| formula | space group | case | method | remark | result | experimental value |
|---|---|---|---|---|---|---|
| rock-salt TaC | Fm-3m | yttrium replacing tantalum (Y_{Ta}), substitution level 1/16 | HSEsol | - | near-Fermi-level density of states (DOS, window half-width ≈ 0.4 eV) 0.271 states/eV per atom | - |
| M'-type GdTaO4 | - | carbon replacing oxygen (C_{O}) (3-fold site), 12.5% C doping | LDA+U | - | total spin moment ms of the cell 16 Bohr magnetons; maximum site-projected spin moment 6.902 Bohr magnetons | - |
| trigonal Sn2NiF6 | P-3 | 2D slab, 2-layer slab | LDA+U | - | electron effective mass m* 1.73 m_e | - |
| wolframite-type MgMoO4 | - | tellurium replacing molybdenum (Te_{Mo}), 25% Te doping | mBEEF | - | computed largest gap near EF 2.967 eV; computed highest occupied to lowest unoccupied eigenvalue gap 2.967 eV | MgMoO4 (C2/m): optical gap = 4.97 eV (the energy at which the edge's Urbach tails converge, from 100 to 500 K, by optical absorption, on a single crystal) |
| monoclinic Pd2Te2SeS (100) surface | P2_1 | film thickness 6.1 Å | BEEF-vdW | - | electron affinity χ 4.72 eV | - |
| tetragonal Ag2CuSnTe4 (100) surface | I-42m | film thickness 15.3 Å | GGA-PBEsol | - | nearest-neighbor distance averaged over all atoms 2.625 Å; z_max − z_min of the slab's atomic positions 15.33 Å; minimum nearest-neighbour distance 2.529 Å | - |
| cubic Ag4TeO4S | P2_13 | - | mBJ | - | computed largest gap near EF 1.695 eV; computed highest occupied to lowest unoccupied eigenvalue gap 1.695 eV | - |
| monoclinic Sr4RhAg2 (110) surface | C2/m | film thickness 4.4 Å | GGA-PBEsol | - | near-Fermi-level density of states (DOS, window half-width ≈ 0.2 eV) 0.590 states/eV per atom | - |
| Ca2CdAsBi | Cmc21 | - | HSE | - | computed minimum direct band gap 0.860 eV | - |
| Pd3Au3Cu2 | Immm | (100) surface, 9.8 Å film | vdW-DF3-opt2 | doubtful: it includes the strain energy of another functional's geometry | surface energy 1.73 J m⁻² | - |
| rhombohedral BaCo3NiO8 | R-3m | - | vdW-DF-C09 | doubtful | computed highest occupied to lowest unoccupied eigenvalue gap 0.000 eV | - |
| monoclinic ScBi3Se6 | P2_1/m | - | PET-OMAD-S (machine-learned potential) | - | lowest zone-center optical phonon frequency (negative if imaginary) 17.82 cm⁻¹ | - |
| trigonal RbK2Nb3O9 | P3m1 | - | GGA-PBEsol | - | direction-averaged optical dielectric constant 5.476; static refractive index n(0) averaged over directions 2.340; double refraction (ne − no) -0.102 | - |
| ilmenite-type LiNbO3 | R-3 | Ir substituting for Nb, 1 in 8 | HSE | - | substitution energy 8.50 eV | - |
| tetragonal Sr2NiPt3Si4 | P-4m2 | - | r²SCAN | - | near-Fermi-level density of states (DOS, window half-width ≈ 0.4 eV) 0.492 states/eV per atom | - |
| TaW2S4Se2 | - | V substituting for Ta in a sheet, 1 in 5 | HSE | doubtful | total spin moment ms of the cell 1 Bohr magnetons | - |
| HfNiGe | P63mc | (10-10) surface, 14.0 Å film | GGA-PBEsol | - | work function Φ 4.93 eV | - |
| tetragonal LaIr2GeP (100) surface | P4/nmm | film thickness 6.2 Å | MS0 | - | near-Fermi-level density of states (DOS, window half-width ≈ 0.2 eV) 0.612 states/eV per atom | - |
| tetragonal Pd2AuCu3 | P4/mmm | - | HSE12s | - | near-Fermi-level density of states (DOS, window half-width ≈ 0.2 eV) 0.174 states/eV per atom | - |
| NiCu3 | P4/mmm | (110) surface, 8.8 Å film | HSE | doubtful: it includes the strain energy of another functional's geometry | surface energy 1.62 J m⁻² | - |
| trigonal Mg2Ge | P31m | zinc replacing magnesium (Zn_{Mg}) (4-fold site), substitution level 1/18 | HSE | - | substitution energy 0.35 eV | - |
| In3Al3P2Sb4 | P1 | neutral Al-on-In antisite (next to 4 Sb), 24-atom cell | r²SCAN | - | computed largest gap near EF 0.523 eV; computed highest occupied to lowest unoccupied eigenvalue gap 0.523 eV | - |
| hexagonal SrMgZn (11-20) surface | P-6m2 | film thickness 12.0 Å | r²SCAN | - | surface energy 0.66 J m⁻² | - |
| tetragonal TiPt | P4/mmm | neutral antisite titanium on the platinum sublattice (Ti_{Pt}), Ti-rich environment, 32 atoms per supercell | GGA-PBEsol | - | formation enthalpy -0.15 eV | - |
| monoclinic CoPt2Ni4 (100) surface | C2/m | film thickness 8.4 Å | r²SCAN | doubtful: it includes the strain energy of another functional's geometry | surface energy 2.04 J m⁻² | - |
| orthorhombic ZrCo6Ge6 | Immm | silicon replacing germanium (Si_{Ge}) (site 3 of 3), substitution level 1/12 | r2SCAN+SOC | doubtful: it includes the strain energy of another functional's geometry | substitution energy -0.66 eV | - |
| rhombohedral CaLa2P (11-20) surface | R-3m | film thickness 8.0 Å | HSE | - | computed band gap 0.00 eV | - |
| RuN2 | Pnnm | Cd substituting for Ru, 1 in 8 | r²SCAN | - | substitution energy 1.37 eV | - |
| orthorhombic Ta2NbVW2Mo2 | Cmcm | - | GGA-PBEsol | - | average volume per atom 15.9 Å³ per atom | - |
| hexagonal BaFe2H6 | P6/mmm | - | r2SCAN+rVV10 | - | magnetization M 0.57 Bohr magnetons per atom | - |
| YCrO3 | Pnma | - | PBEsol+U | not the ground state | magnetization M 0.60 Bohr magnetons per atom | - |
| cubic Ba4TeSe3 | Im-3m | - | PBEsol0 | doubtful: it includes the strain energy of another functional's geometry | mixing energy relative to BaTe and BaSe in the Pm-3m structure 29.48 meV atom⁻¹ | - |